Simulation summary

Sc2TcAl (Fm-3m, #225) | r²SCAN | room-temperature resistivity 14.9 μΩ·cm
PbHfO3 (I4cm) | r²SCAN | V/N 14.1 Å³ per atom; vs experiment: PbHfO3 (Pbam): volume = 14.12 Å³/atom (diffraction)